1. Hf2ZrNi4P4 (space group I-42m): DFT (r2SCAN) volume per atom 14.8 A^3/atom
2. TiRhAgAl (space group I4̄m2, tetragonal): hybrid DFT (HSE06) frequency of the lowest Γ-point optical mode (negative values denote imaginary frequencies) 104.0 1/cm
3. Hg₂PbSiP₄ (space group I4̄, tetragonal): MS2 (remark: doubtful: it includes the strain energy of another functional's geometry) ΔEf 0.12 eV/atom
4. Co2Pt2Ni3 (space group Cmmm): DFT (r2SCAN) magnetic moment 1.01 μB/atom
5. NiFe (space group P4/nmm, tetragonal): PET-OMat-S (machine-learned potential) volume per atom 11.2 A^3/atom [experiment: NiFe (P4/mmm): volume 11.49 Å³/atom (diffraction)]
6. CaSnCl₆ (space group R3̄, rhombohedral): DFT-LDA bulk elastic modulus 36 GPa
7. α-Mg₂V₂O₇, -3% uniaxial strain parallel to [010]: DFT (PBEsol) theoretical band-gap energy 3.20 eV
8. ScBiS₃ (space group R3c, rhombohedral), +2% biaxial strain parallel to (0001): hybrid DFT (HSE06) unit-cell edge length a 6.964 Å, unit-cell parameter c 17.50 Å, ρ_calc 4.746 g/cc, mean NN distance 2.607 Å, shortest Bi nearest-neighbour distance 2.718 Å, longest Bi–X distance (X = first-shell neighbor) 2.949 Å
9. Pb₂RuTaO₆ (space group P4/mmm, tetragonal), +2% biaxial strain parallel to (110): PET-OMat-S (machine-learned potential) strain-induced change in total energy 7.880 meV atom⁻¹, mean in-plane stress (negative in compression) 4.708 GPa
10. Sc₃GeN (space group Pm3̄m, cubic), at 6 gigapascals: DFT-LDA DOS within ~0.2 eV of EF 0.512 states/eV per atom
11. LaZnAl2Si (space group I4mm): PET-OMAD-S (machine-learned potential) volume per atom 18.7 A^3/atom
12. In₂Al₃P₄Sb (space group Imm2, orthorhombic): MS1 (remark: doubtful) average electron effective mass 0.36 mₑ
13. Fe₃Ir (space group P6₃/mmc, hexagonal), (0001)-plane biaxial strain: +3%, cell clamped out of plane: MACE-MPA-0 (machine-learned potential) strain-induced change in total energy 12.94 meV atom⁻¹, mean in-plane stress (negative in compression) 5.698 GPa
14. Li2CuAsS4 (space group I-42m): MACE-MPA-0 (machine-learned potential) Voigt–Reuss–Hill shear modulus 17.63 GPa, VRH-averaged elastic modulus E 45.92 GPa, c11 54.09 GPa, c12 35.09 GPa, c13 29.65 GPa, c33 52.63 GPa
15. Na₂LaSbSe₄ (space group P2/m, monoclinic): DFT (PBEsol) mean distance d_avg of the 6 nearest atoms from the Sb site 2.888 Å
16. YCrNi₄ (space group F4̄3m, cubic): DFT (r2SCAN) (remark: doubtful) largest atomic spin magnetic moment 3.804 Bohr magnetons
17. BaSnCuSe₃ (space group P2₁/m, monoclinic): DFT-LDA (remark: doubtful: the average over energy may be far from the value at the Fermi level itself, and can even change the other way) DOS within ~0.4 eV of EF 0.457 states/eV per atom
18. BTe3O3F15 (space group P63/m), +1.5% biaxial strain in the (0001) plane: r2SCAN+D3(BJ) strain-induced change in total energy 0.836 meV atom⁻¹, mean in-plane stress (negative in compression) 0.590 GPa
19. CdAlPS (space group R3m): DFT (PBEsol) bulk elastic modulus 74 GPa
20. LaFCl2 (space group R3m), +1.5% uniaxial strain along [1-100]: HSE06+D3 (remark: doubtful: the cell may not be fully relaxed) average electron effective mass 1.30 mₑ
21. Cs₂CaClI₃ (space group Immm, orthorhombic): BEEF-vdW ΔEf -1.99 eV/atom
22. BaAuPdGe₂ (space group I4̄m2, tetragonal): rSCAN DOS within ~0.2 eV of EF 0.538 states/eV per atom
23. Pb₄Sn₂Te₃Se₃ (space group C2/m, monoclinic): hybrid DFT (HSE06) theoretical band-gap energy 0.48 eV
24. HfNbMo₂N₄ (space group P3̄m1, trigonal), P3̄m1 ordering, 0% unlike pairs: PET-OMat-S (machine-learned potential) energy per atom referenced to the P3m1 atomic arrangement 4.818 meV atom⁻¹
25. MgLaNi₂P₂ (space group P3̄m1, trigonal): PBEsol+U DOS within ~0.2 eV of EF 0.479 states/eV per atom
26. Fe5CoRh2 (space group I4/mmm), -2.25% biaxial strain in the (001) plane, other dimensions held: DFT (PBEsol) mean NN distance 2.470 Å, shortest Fe nearest-neighbour distance 2.470 Å, longest Fe–X distance (X = first-shell neighbor) 2.470 Å
27. MnFe₄Pd₄Ni (space group P4mm, tetragonal): WC DOS within ~0.2 eV of EF 0.689 states/eV per atom, spin polarization P close to the Fermi level -49.29 %, largest atomic spin magnetic moment 3.328 Bohr magnetons
28. SrBiFeNbO₆ (space group R3, rhombohedral), -1.5% biaxial strain parallel to (0001): DFT (PBEsol) volume per atom 12.6 A^3/atom
29. Cr2NiSn3 (space group Cmmm): BEEF-vdW DOS within ~0.2 eV of EF 0.587 states/eV per atom, largest atomic spin magnetic moment 2.792 Bohr magnetons
30. Ti₇W₅ (space group Cmmm, orthorhombic): DFT (PBEsol) volume per atom 15.9 A^3/atom
31. Cu₃PSe₄ (space group Pmn2₁, orthorhombic), +2% uniaxial strain parallel to [100]: DFT (r2SCAN) longest P–X distance (X = first-shell neighbor) 2.289 Å, mean strain normal to the load axis -0.572 %
32. La₄InSnGe₄ (space group P4/m, tetragonal): hybrid DFT (HSE06) (remark: doubtful: it includes the strain energy of another functional's geometry) ΔEf -0.89 eV/atom